Computed values

alpha-Ti
functional: DFT (PBE)
density of states at the Fermi level: 0.946 states/eV per atom

NbO in #221, (001) plane strained biaxially by +2%
functional: DFT (LDA)
density of states within about 0.2 eV of the Fermi level: 0.401 states/eV per atom

Ni6SbTe2 in I4mm, +3.38% shear strain between [001] and [100]
functional: DFT (PBEsol)
mean distance to the nearest neighbour: 2.506 Å
shortest distance from Te to its first shell of neighbours: 2.451 Å
longest distance from Te to its first shell of neighbours: 2.673 Å

CuMnSeTe in Cm
functional: DFT (PBEsol)
volume: 19 Å³/atom

Pb3HfSn2O9 in #65
functional: DFT (PBE)
mean electron mass: 0.38 m_e

scheelite-type TlTcO4
functional: SevenNet-0 (machine-learned potential)
elastic constant C44: 5.95 GPa
Poisson's ratio (Hill average): 0.405
longitudinal speed of sound in a polycrystal: 2.243 km/s
transverse speed of sound in a polycrystal: 0.897 km/s
elastic Debye temperature: 112.6 K

ordered CsPbCl1.5Br1.5 in #115
functional: MACE-MPA-0 (machine-learned potential)
remark: without LO-TO splitting
top optical phonon: 227 cm-1

B3N2P in #8, -2.4% [010] uniaxial strain
functional: DFT (PBEsol)
energy relative to the unstrained cell: 8.381 meV/atom
uniaxial stress, positive in tension: -14.90 GPa

Cs2AgLaCl6 in #225
functional: DFT (PBE)
energy of formation: -1.9 eV/atom

Li3CoAl9Si5 in P-62m
functional: DFT (PBE)
lattice constant a: 6.567 Å
lattice constant c: 7.771 Å

scheelite-type AgTcO4 in I41/a, +3% uniaxial strain along [001]
functional: r2SCAN+SOC
remark: doubtful
hole mass (harmonic mean over directions): 2.335 m_e

B1 AgF, -1.2% [001] uniaxial strain
functional: optB88-vdW
volume: 16 Å³/atom
expt.: unstrained AgF (Fm-3m): volume = 14.89 Å³/atom (diffraction)